At the HISS level, the (100) surface of Sn2Te5 in C2/m (11.7 Å film) shows an electron affinity χ of 3.65 eV.
At the DFT (r2SCAN) level, Ru substituting for Ti in TiCu2Al in Fm-3m (1 in 8) shows a density of states within about 0.4 eV of the Fermi energy of 0.487 states/eV per atom.
According to HSE06+D3(BJ), Se-site P (site 5 of 8) in S2Se8Sn4Zr in P3m1 (sublattice concentration 1/24) (remark: doubtful: it includes the strain energy of another functional's geometry) has a substitutional energy of 2.25 eV.
At the MACE-MPA-0 (machine-learned potential) level, LiMgNaSe4Zr in P2/m shows a compression modulus of 43 GPa.
At the DFT (r2SCAN) level, Si-site Re in gamma-Ni2O4Si (sublattice concentration 1/8) (remark: doubtful: two programs disagree under PBEsol) shows an average nearest-neighbor distance at the 4-coordinate dopant site of 1.873 angstrom.
According to MACE-MPA-0 (machine-learned potential), Mg-site Cd in ordered MgIn4.5Ga0.5 in P4/mmm (sublattice concentration 1/4) has a substitutional energy of 0.25 eV.
According to rSCAN, N substituting for O (6-fold site) in La2O3 in C2/m (under -1% of biaxial strain in the (11-20) plane, 1 in 18) (remark: doubtful: it includes the strain energy of another functional's geometry) has a substitutional energy of 5.32 eV.
At the DFT (r2SCAN) level, a neutral interstitial B atom in CaSe8Y6 in Fm-3m (calculated in a cell of 60 atoms) (remark: doubtful) shows a density of states within about 0.4 eV of the Fermi energy of 0.327 states/eV per atom.
At the MACE-MPA-0 (machine-learned potential) level, a neutral missing Hf atom (site 1 of 2) in C5Hf4V in R-3m (30 atoms per supercell, pure elements as reference) shows a formation energy of 7.74 eV.
According to DFT (LDA), Se6Sn2V in R-3 (remark: doubtful: the cells may differ in a second way, such as a distortion that only some of them made, so their differences needn't come from the stated change) has a density of states within about 0.2 eV of the Fermi energy of 0.505 states/eV per atom.
At the HISS+SOC level, the (110) facet of O7Sr2V2 in C2/m (5.9 Å thick) shows a calculated lowest direct bandgap of 5.761 eV. In experiments on bulk O7Sr2V2 (P-1), the band gap is 2.97 eV (powder, UV-visible absorption edge).
According to hybrid DFT (HSE06), a neutral In interstitial in In7Te in Fm-3m (32-atom cell, Te-rich growth conditions) (remark: doubtful: it includes the strain energy of another functional's geometry) has a formation energy of 0.88 eV.
At the DFT (r2SCAN) level, the (100) facet of Ni6PtZn2 in C2/m (15.1 Å thick) shows a work function φ of 4.24 eV.
At the DFT-PBEsol level, a neutral Bi antisite on the In site (site 1 of 3) in Bi3In4 in R-3 (28-atom cell, In-rich growth conditions) shows a formation energy of 0.16 eV.
According to DFT-PBEsol, the (110) facet of ordered Hf0.5Ti0.5Ag in P4mm (4.7 Å thick) has a calculated VBM–CBM gap of 0.00 eV.
At the hybrid DFT (HSE06) level, vanadium-site Pt in tetragonal zircon BiO4V (sublattice concentration 1/6) (remark: doubtful) shows a calculated width of the largest electronic gap close to EF of 1.011 eV.
According to hybrid DFT (HSE06), a (11-20) thin film of Al4IrNi2Rh (slab thickness ca. 8 Å, Miller indices {110} referred to the underlying cubic lattice) has a calculated VBM–CBM gap of 0.00 eV.
According to DFT-PBEsol, Sr2Te5Se in Cmm2 (remark: doubtful) has a ⟨ε∞⟩ of 16.66 and a long-wavelength refractive index n∞ averaged over polarisation directions of 4.082.
At the DFT-PBEsol level, Cs2RbNa15As6 in P31m shows a volume per atom of 29.6 A^3/atom.
According to mBEEF, Zn7S5Te2 in P1 has a calculated width of the largest electronic gap close to EF of 1.569 eV and a calculated HOMO-LUMO energy gap ΔEHL of 1.569 eV.
At the DFT-PBEsol level, a neutral interstitial H atom in CuGe2Mg3Y3 in P-62m (27 atoms per supercell, pure elements as reference) shows a formation energy of -0.35 eV.
According to DFT-PBEsol, CoGe7Pd2Sb in P1 has a formation energy from the elements of -0.11 eV/atom.
According to DFT (r2SCAN), In3Mg3NiRh2 in P-62m has a cell parameter a of 7.575 angstrom, a c-axis lattice parameter of 3.148 angstrom, a ρ of 7.237 g/cm3, a mean nearest-neighbor separation of 2.722 angstrom and a shortest interatomic distance of 2.630 angstrom.
At the DFT (r2SCAN) level, O-site P in a sheet of Cl4MoOTl (sublattice concentration 1/4) shows a total magnetic moment per cell of 3 μB and a maximum spin magnetic moment on a single atom of 0.475 μB.
According to DFT-PBEsol, the (100) surface of Ba2MgF6 in I4/mmm (8.0 Å film) has an ionization potential of 7.28 eV.
According to hybrid DFT (HSE06), a neutral Sb vacancy in NaBa3SbO6 in R-3c (44-atom cell) has a calculated width of the largest electronic gap close to EF of 2.329 eV, a calculated HOMO-LUMO energy gap ΔEHL of 1.274 eV, a total magnetic moment per cell of 5 μB and a maximum spin magnetic moment on a single atom of 0.790 μB.
At the WC level, Mn2IrRh2PtAlGa in I212121 (remark: doubtful: it includes the strain energy of another functional's geometry) shows a mixing enthalpy with respect to P-4m2 Mn2IrRh2PtAl2 and P-4m2 Mn2IrRh2PtGa2 of -0.817 meV per atom.
At the DFT (r2SCAN) level, Ag2Au5In6Sb2 in P1 shows a density of states within about 0.4 eV of the Fermi energy of 0.295 states/eV per atom.
According to MACE-MPA-0 (machine-learned potential), Cu2MgS2SiTe2 in Fmm2 has a volume per atom of 23.4 A^3/atom.
At the HSE12 level, the (110) surface of SrInP in P4/nmm (9.1 Å film) (remark: doubtful: it includes the strain energy of another functional's geometry) shows a surface energy γ of 0.38 J/m^2.
According to DFT (r2SCAN), the (010) surface of La2Mo2C3 in C2/m (8.6 Å film) has a density of states within about 0.2 eV of the Fermi energy of 0.467 states/eV per atom.
According to DFT (r2SCAN), the (010) facet of AgCl7Rb2 in C2/m (10.3 Å thick) has an ionization potential of 7.17 eV.